Simulation summary

compound  space group  case  method  remark  result  observed
HfZrSi3  Cc  -  DFT (r2SCAN)  -  lattice parameter a 5.496 Å; lattice parameter b 13.29 Å; c 5.216 Å; density ρ 7.244 g/cc; average nearest-neighbour interatomic distance 2.574 Å; ∠(a, c) of the conventional cell 121.5 °  -
hexagonal lanthana  -  -2% (0001) biaxial strain  GW (G0W0@PBE)  -  theoretical minimum direct band gap 5.308 eV  La2O3 (C-form, Ia-3): optical gap 5.6 eV (film, onset of strong absorption, UV absorption edge)
MgSiO3 (magnesium metasilicate)  Imm2  input structure: Imm2  PBE+D3  -  formation enthalpy -2.61 eV atom⁻¹  MgSiO3 (enstatite (orthorhombic), Pbca): formation enthalpy -1546.8 kJ/mol (298.15 K)
Zn3SiO5  R3m  -  SevenNet-l3i5 (machine-learned potential)  without LO-TO splitting  ω_max(Γ) 998 cm⁻¹  -
Nb2SnO6  P-3m1  under 2 GPa  DFT (r2SCAN)  -  theoretical minimum direct band gap 1.367 eV  -
NbTa2C3  P-3m1  -  DFT (PBE)  -  atomic volume 11.2 Å3/atom  -
ordered MgS0.5Se0.5  P-4m2  -  DFT (PBE)  -  ε(0) 7.0  -
CaNi2P2  I4/mmm  -  DFT (PBEsol)  -  atomic volume 13.8 Å3/atom  -
cuprite copper(I) oxide  -  -  DFT (LDA)  -  reciprocal of the direction-averaged inverse hole effective mass 0.351 m0  hole mass 0.7 m_e
ordered Hf0.5Ti0.5O2  I-4m2  -  GW (G0W0@PBE)  -  theoretical energy gap 4.05 eV  Hf0.5Ti0.5O2 (orthorhombic, Pbcn): optical gap 3.42 eV (film, as deposited, indirect allowed transition, XPS Hf:Ti 0.48:0.52, optical absorption)
CoCu2  Fm-3m  -  DFT (PBEsol)  doubtful: the average over energy may be far from the value at the Fermi level itself, and can even change the other way  mean density of states in a window of roughly ±0.2 eV centred on E_F 1.802 states/eV per atom  -
Ga2TeSe  P-6m2  -  r2SCAN+D3(BJ)  doubtful  density ρ 5.233 g/cc  -
MgSnO2  Pm  -  HSE06@PBE  -  theoretical minimum direct band gap 2.533 eV  -
NbOs2Al  Fm-3m  -  MACE-MPA-0 (machine-learned potential)  without LO-TO splitting  ω_max(Γ) 302 cm⁻¹  -
FeNiB2  Pmc21  -2.25% axial strain in the [100] direction  DFT (PBEsol)  doubtful  mean density of states in a window of roughly ±0.2 eV centred on E_F 0.379 states/eV per atom  -
Mo3Si (trimolybdenum silicide)  Fm-3m  -  DFT (PBE)  -  atomic volume 14.9 Å3/atom  Mo3Si (Pm-3n): volume 14.64 Å³/atom (diffraction)
InGa3Al2P6  Cm  -  DFT (r2SCAN)  -  reciprocal of the direction-averaged inverse hole effective mass 0.350 m0  -
TiMoN  P3m1  -  TPSS  -  formation enthalpy -0.86 eV atom⁻¹  -
GaBPAs  P3m1  -0.8% (0001) biaxial strain  DFT (r2SCAN)  -  lattice strain perpendicular to the (0001) planes 0.226 %  -
Sn2GePb5  Pmm2  -  DFT (PBE)  -  mean density of states in a window of roughly ±0.2 eV centred on E_F 0.213 states/eV per atom; Voigt–Reuss–Hill shear modulus 13.48 GPa; Hill-averaged Young's modulus 35.06 GPa  -
SbB7P8  Imm2  -  MACE-MPA-0 (machine-learned potential)  doubtful: it includes the strain energy of another functional's geometry  formation enthalpy 0.40 eV atom⁻¹  -
NbW3CN3  P3m1  -  PET-OMat-S (machine-learned potential)  -  compression modulus 344 GPa  -
Sc3TiN4  Pm-3m  -  DFT (PBEsol)  -  compression modulus 234 GPa  -
RbPb2I5  I4/mcm  -  DFT (PBEsol)  -  atomic volume 38.0 Å3/atom  -
BaFe2P2I2  Immm  +1% strain along [100], no Poisson relaxation  DFT (PBEsol)  -  max. atomic spin moment m_s 1.216 μB; strain energy 0.640 meV/atom; tension-positive uniaxial stress 0.774 GPa  -
ScIn3O6  R3  +2% axial strain in the [11-20] direction  DFT (PBEsol)  -  electron effective mass 0.27 m0  -
TiSn2S4Se2  P-3m1  -1.6% biaxial strain in the (0001) plane  PBE+D3(BJ)  -  atomic volume 21.7 Å3/atom  -
IrCo2Ni  Pmm2  -  DFT (r2SCAN)  -  mean density of states in a window of roughly ±0.2 eV centred on E_F 0.804 states/eV per atom; mean Fermi velocity ⟨v_F⟩ 3.058 10⁵ m/s; spin polarisation of the electronic states near the Fermi level -37.32 %; max. atomic spin moment m_s 2.050 μB  -
Au3Se2  P4mm  -  DFT (PBE)  -  atomic volume 22.0 Å3/atom  -
ordered Cd0.5Zn0.5GeO3  R3  -  r2SCAN+D3(BJ)  doubtful: it includes the strain energy of another functional's geometry  formation enthalpy -1.72 eV atom⁻¹  -
CoPd  R-3m  -1% axial strain in the [0001] direction  DFT (PBEsol)  -  ⟨ε_⊥⟩ 0.245 %  -
ordered Sn0.375Ge0.625  P3m1  -1% (0001) biaxial strain  DFT (PBEsol)  -  strain energy 2.424 meV/atom; average in-plane stress (tensile positive) -1.340 GPa  -